Simulation summary

- MgCl2 in P42/mnm, tetragonal: GGA-PBEsol directional harmonic mean hole mass ⟨1/mh*⟩⁻¹ 1.528 mₑ
- GaAl3P2As2 in Pm, +2.4% uniaxial strain along [001], other dimensions held: GLLB-SC (remark: doubtful) effective mass of electrons 0.27 mₑ
- LiHg2Si2 in P4/mbm, tetragonal: r2SCAN meta-GGA density of electronic states g(E) within roughly 0.2 eV on either side of the Fermi level 0.361 states/eV per atom
- chalcopyrite AgGaSe2 in I-42d, -3.6% biaxial strain in the (001) plane: CHGNet 0.3.0 (machine-learned potential) (remark: without LO-TO splitting) ω_max(Γ) 196 1/cm; vs measured: unstrained AgGaSe2 (I-42d): highest zone-centre phonon = 252.1 cm⁻¹ (polarised infrared spectroscopy)